- Ge₂Hg₃K₂Se₈ in #5: PET-OMat-S (machine-learned potential) (remark: without LO-TO splitting) highest zone-center phonon 276 cm⁻¹
- tetragonal BaO2 in I4/mmm, +2% biaxial strain in the (110) plane, other dimensions held: PBE (remark: without LO-TO splitting) highest zone-center phonon 867 cm⁻¹; vs measured: unstrained BaO2 (I4/mmm): highest zone-centre phonon 843 cm⁻¹ (powder, Raman)
- trigonal Te in P3121, -1.5% uniaxial strain along [11-20]: PBE+D3(BJ) (remark: without LO-TO splitting) highest zone-center phonon 125 cm⁻¹; vs measured: unstrained Te (trigonal, P3121): highest zone-centre phonon 140 cm⁻¹ (300 K, Raman scattering)
- alpha-GeTe in R3m, at 6 GPa: LDA (remark: without LO-TO splitting) highest zone-center phonon 107 cm⁻¹; vs measured: GeTe (rhombohedral ferroelectric, R3m) at ambient pressure: highest zone-centre phonon 127 cm⁻¹ (Raman scattering)
- Ga₂InLa₂N₇Sc₂ in #44: PET-OMAD-S (machine-learned potential) (remark: without LO-TO splitting) highest zone-center phonon 615 cm⁻¹
- N₃Ti₂Zr in #164: r2SCAN (remark: without LO-TO splitting) highest zone-center phonon 582 cm⁻¹
- CNb₂O₂Ta in #8: SevenNet-l3i5 (machine-learned potential) (remark: without LO-TO splitting) highest zone-center phonon 662 cm⁻¹
- MgSSeZn in #156: LDA (remark: without LO-TO splitting) highest zone-center phonon 360 cm⁻¹
- HgCdSTe in P-4m2: PBE+D3(BJ) (remark: without LO-TO splitting) highest zone-center phonon 246 cm⁻¹
- C₂Ge₃Si in #194: PBEsol (remark: without LO-TO splitting) highest zone-center phonon 393 cm⁻¹
- NbVO4 in I41md: SevenNet-0 (machine-learned potential) (remark: without LO-TO splitting) highest zone-center phonon 721 cm⁻¹
- indium phosphate in #152: MACE-MPA-0 (machine-learned potential) (remark: without LO-TO splitting) highest zone-center phonon 1077 cm⁻¹
- CsCl-type AlPt, (001) biaxial strain, ε = +1.5%: PBE (remark: without LO-TO splitting) highest zone-center phonon 211 cm⁻¹
- Ag₃Au₃Sb₂ in #25: PET-MAD-S 1.6 (machine-learned potential) (remark: doubtful: it relaxed to a cell whose proportions differ from the given one's by over 8%; without LO-TO splitting) highest zone-center phonon 149 cm⁻¹
- boron arsenide in #187: r²SCAN+rVV10 (remark: without LO-TO splitting) highest zone-center phonon 849 cm⁻¹; vs measured: BAs (zinc blende, F-43m): highest zone-centre phonon 698 cm⁻¹ (single crystal, 294 K, Raman spectroscopy)
- Ba₃O₇RhTa in #107: MACE-MPA-0 (machine-learned potential) (remark: without LO-TO splitting) highest zone-center phonon 619 cm⁻¹
- AuTa in #123, constrained to the AuCu lattice: CHGNet 0.3.0 (machine-learned potential) (remark: without LO-TO splitting) highest zone-center phonon 215 cm⁻¹
- BaO₂Sr in #123: r2SCAN (remark: without LO-TO splitting) highest zone-center phonon 296 cm⁻¹
- F₄GeMoP₂ in #38: PET-MAD-S 1.6+D3(BJ) (machine-learned potential) (remark: without LO-TO splitting) highest zone-center phonon 672 cm⁻¹
- GeO₆Si₂ in #5: PBEsol (remark: without LO-TO splitting) highest zone-center phonon 1091 cm⁻¹
- half-Heusler NiSiTi: PBE (remark: without LO-TO splitting) highest zone-center phonon 328 cm⁻¹
- BaLaAlO4 in I4mm, on the lattice of SrLaAlO4: SevenNet-0 (machine-learned potential) (remark: without LO-TO splitting) highest zone-center phonon 622 cm⁻¹
- GeSSe, free-standing 2D crystal: MACE-MPA-0 (machine-learned potential) (remark: without LO-TO splitting) highest zone-center phonon 304 cm⁻¹
- As₂In₄PSb in #25: GFN1-xTB (tight binding) (remark: without LO-TO splitting) highest zone-center phonon 325 cm⁻¹